In experiments on CaSi2 (3-layer polytype, R-3m) at ambient pressure, the band gap is 0 eV (metallic, no gap).
Q: What does DFT (PBE) give for tr3-CaSi2 (pressurized to 2 GPa)?
A: The calculated band gap is 0.0 eV.

In the lab, unstrained SnS2 (P-3m1) shows a band gap of 2.17 eV.
Task: estimate the r2SCAN0 result for 2H-SnS2 in P-3m1 (-1% biaxial strain in the (0001) plane).
Answer: calculated band gap 3.1 eV

Experimentally, CaF2 (Fm-3m) has a band gap of 12.0 eV.
Q: What does GW (G0W0 from PBEsol) give for CaF2 in Fm-3m?
A: The calculated band gap is 10.6 eV.

Task: estimate the HSE06@PBE result for YNaSe2 in No. 166 (at the lattice parameters of NaYS2).
Answer: calculated band gap 2.4 eV

Q: What does DFT (PBEsol) give for zircon-type YAsO4?
A: The calculated band gap is 3.8 eV.

Q: What does DFT (r2SCAN) give for In2Sn in No. 225?
A: The calculated band gap is 0.0 eV.

Experiment gives unstrained Nb2AlC (MAX phase, P63/mmc) a band gap of 0 eV (a metal, no gap).
Task: estimate the DFT (LDA) result for Nb2AlC MAX phase in P63/mmc (-1.5% biaxial strain in the (10-10) plane).
Answer: calculated band gap 0.0 eV

Q: What does HSE03 give for 3R-AlCuO2?
A: The calculated band gap is 3.2 eV.

Q: What does revPBE give for GaBAs2 in No. 160 (remark: doubtful: the gap is so narrow that the bands may be crossed or inverted)?
A: The calculated band gap is 0.1 eV.

When unstrained ZnO (P63mc) is measured, the band gap is 3.34 eV.
Task: estimate the DFT (PBEsol) result for ZnO (+1% [0001] uniaxial strain).
Answer: calculated band gap 0.7 eV

Experimentally, unstrained GaAs (zincblende, F-43m) has a band gap of 1.4 eV.
Q: What does GW (G0W0 from PBE) give for GaAs ([110]–[001] shear strain: +2.25%)?
A: The calculated band gap is 1.1 eV.

Q: What does hybrid DFT (HSE06) give for TiSiC2 in No. 115 (-3% (110) biaxial strain, out-of-plane dimension fixed)?
A: The calculated band gap is 0.9 eV.

Measurements on unstrained La2O3 (P-3m1) find a band gap of 6.0 eV (approximate).
Q: What does HSE06@PBE give for hexagonal La2O3 in P-3m1 (-0.5% uniaxial strain along [11-20])?
A: The calculated band gap is 5.7 eV.

Q: What does DFT (PBEsol) give for Ta2VC3 in No. 164?
A: The calculated band gap is 0.0 eV.

In experiments on ReO3 (Pm-3m) at ambient pressure, the band gap is 0 eV (metallic, no gap).
Q: What does revPBE give for cubic ReO3 (pressurized to 10 GPa)?
A: The calculated band gap is 0.0 eV.

Measurements on MgGeN2 (Pna21) find a band gap of 4.28 eV (film, optical transmittance).
Task: estimate the PBE0@PBE result for MgGeN2 in No. 166.
Answer: calculated band gap 4.4 eV

Q: What does DFT (PBEsol) give for VTaCN in No. 187?
A: The calculated band gap is 0.0 eV.

In experiments on Mo2Zr (Fd-3m), the band gap is 0 eV (Laves, a metal, no gap).
Task: estimate the DFT (LDA) result for C15 Mo2Zr in No. 227.
Answer: calculated band gap 0.0 eV

Experimentally, TiSi2 (Fddd) has a band gap of 0 eV (a metal, no gap).
Q: What does DFT (LDA) give for TiSi2 in I4/mcm?
A: The calculated band gap is 0.0 eV.

Measurements on TiH2 (Fm-3m) at ambient pressure find a band gap of 0 eV (metallic, no gap).
Q: What does DFT (PBE) give for δ-TiH2 (pressurized to 6 GPa)?
A: The calculated band gap is 0.0 eV.

Q: What does r2SCAN0 give for Zn3CdTe4 in P-43m?
A: The calculated band gap is 3.0 eV.

In the lab, LaBi (Fm-3m) shows a band gap of 0 eV (NaCl type, a metal, no gap).
Task: estimate the SCAN result for LaBi in Fm-3m.
Answer: calculated band gap 0.0 eV

Task: estimate the revPBE result for Ru3Ti in No. 139 (at the lattice parameters of TiAl3).
Answer: calculated band gap 0.0 eV

Measurements on unstrained ZnS (2H, P63mc) find a band gap of 3.91 eV (2 K, gap at Gamma).
Task: estimate the DFT (LDA) result for wurtzite ZnS (+1.5% (0001) biaxial strain, out-of-plane dimension fixed).
Answer: calculated band gap 1.9 eV

Task: estimate the PBE0@PBE result for AlBN2 in No. 160 ((11-20) biaxial strain, ε = -2%).
Answer: calculated band gap 5.0 eV

Task: estimate the PW91 result for Au2Ba in No. 191.
Answer: calculated band gap 0.0 eV

Measurements on Cd2CaP2 (P-3m1) find a band gap of 1.58 eV (powder, photoluminescence).
Task: estimate the hybrid DFT (HSE06) result for Cd2CaP2 in No. 164.
Answer: calculated band gap 1.8 eV

Q: What does LAK give for SnGe4Si in No. 119?
A: The calculated band gap is 0.6 eV.

Task: estimate the DFT (LDA) result for CdPdF6 in No. 148.
Answer: calculated band gap 1.9 eV

Q: What does hybrid DFT (HSE06) give for antifluorite Li2Te in Fm-3m (+2.4% uniaxial strain along [111], other dimensions held)?
A: The calculated band gap is 3.7 eV.

In experiments on BeSe (F-43m), the band gap is 4.0 eV.
Q: What does HSE06@PBE give for zinc blende BeSe in No. 216?
A: The calculated band gap is 3.4 eV.

When Rb2Te (phase not stated) is measured, the band gap is 3.3 eV.
Task: estimate the GW (G0W0 from PBE) result for antifluorite Rb2Te in Fm-3m.
Answer: calculated band gap 3.4 eV